DFT results

We ran DFT-HSE06 on HfPbSe3 (Amm2, no. 38) and found that its calculated Eg^dir is 1.645 eV and its median optical transition energy E_med is 4.010 eV.

When Sc2Te3 (Fddd, no. 70) is calculated with DFT-HSE06, the mean atomic volume is 30.1 Å³ per atom. Measurements on it find a volume of 29.41 Å³/atom (298 K, diffraction).

When Hf5Pd (Cmmm, no. 65) is calculated with optPBE-vdW, the calculated Eg is 0.00 eV.

We ran DFT-PBEsol on Fe2NbS9Sr3 (P-3m1, no. 164) and found that its electronic density of states near the Fermi level (within about 0.4 eV) is 0.558 states/eV per atom, its near-EF spin polarization is -32.26 % and its maximum site-projected spin moment is 2.519 μ_B.

When ordered Ga0.2In0.8As0.4Sb0.6 (I-4m2, no. 119) (under uniaxial strain of +1% in the [100] direction) is calculated with DFT-HSE06, the calculated Eg is 0.16 eV.

We ran PET-OMat-S (machine-learned potential) on AsIrZr (P4/nmm, no. 129) and found that its E − E(F-43m ordering) is 361.1 meV per atom.

We ran DFT (LDA) on Ge3Ru4Ta (I4/mmm, no. 139) and found that its electronic density of states near the Fermi level (within about 0.2 eV) is 0.760 states/eV per atom.

We ran revTPSS on Sr2SnBr8 (C2/m) and found that its calculated Eg^dir is 1.116 eV.

We ran DFT-r2SCAN on Cd2GeO4 (I4/mmm) and found that its E_form is -1.37 eV per atom.

We ran HISS on IrLiS2 (P-3m1, no. 164) and found that its bulk modulus B is 86 GPa.

We ran DD-r²SCANH on C6H4Br2O2S (Pc, no. 7) (biaxial ε∥ = +1%, (001) plane) and found that its calculated Eg^dir is 5.740 eV.

We ran r²SCAN+D3(BJ) on S4TaV (C2/m, no. 12) and found that its electronic density of states near the Fermi level (within about 0.4 eV) is 0.257 states/eV per atom, its near-EF spin polarization is -48.04 % and its maximum site-projected spin moment is 1.296 μ_B.

When Br2CuFeI2 (P1, no. 1) (+2% equibiaxial strain in (001), other strain components zero) is calculated with DFT-HSE06 (remark: doubtful: two programs disagree under PBEsol), the conduction-band effective mass is 8.22 m_e.

When Ba2Nb5O9 (P4/mmm, no. 123) (biaxial ε∥ = +2.25%, (100) plane) is calculated with r²SCAN+D3(BJ)+SOC, the mean atomic volume is 13.7 Å³ per atom. Measurements on unstrained Ba2Nb5O9 (P4/mmm) find a volume of 13.29 Å³/atom (diffraction).

We ran PET-MAD-S 1.6+D3(BJ) (machine-learned potential) on C6H4F4Br2P2 (P-1, no. 2) and found that its lowest Γ-point phonon frequency excluding acoustic modes (imaginary reported as negative) is 31.34 cm⁻¹.

We ran HSE06+D3(BJ) on InSb4Te7 (P-3m1, no. 164) and found that its calculated Eg is 0.00 eV.

We ran DFT-PBEsol on Al2O4Zn spinel (Fd-3m, no. 227) (biaxial ε∥ = +2.4%, (111) plane) and found that its mean atomic volume is 9.9 Å³ per atom. Experiment gives unstrained Al2O4Zn (Fd-3m) a volume of 9.44 Å³/atom (diffraction).

When Cu3IrNb2 (P6_3/mmc, no. 194) is calculated with DFT (LDA) (remark: doubtful: it includes the strain energy of another functional's geometry), the E_form is -0.07 eV per atom.

We ran B3LYP on As4Te5 (P2_1/m, no. 11) (pressurized to 2 GPa) and found that its calculated Eg is 1.43 eV.

When Al7Hg2Y3 (R-3m, no. 166) is calculated with DFT (LDA), the electronic density of states near the Fermi level (within about 0.4 eV) is 0.365 states/eV per atom.

We ran PBEsol0 on TlLiZnS2 (I-4m2) and found that its calculated Eg^dir is 3.176 eV.

When Au7Pt3 (Amm2, no. 38) is calculated with MACE-MPA-0 (machine-learned potential), the E_form is 0.04 eV per atom.

We ran r²SCAN+rVV10 on PtSe6TaTi (Cm, no. 8) and found that its mean atomic volume is 22.6 Å³ per atom.

We ran DFT-PBEsol on Zr2W2N3 (C2/m) (-1.6% uniaxial strain along [100]) and found that its electronic density of states near the Fermi level (within about 0.2 eV) is 0.261 states/eV per atom, its ΔE vs. the undeformed cell is 2.906 meV per atom and its uniaxial stress σ (positive in tension) is -4.921 GPa.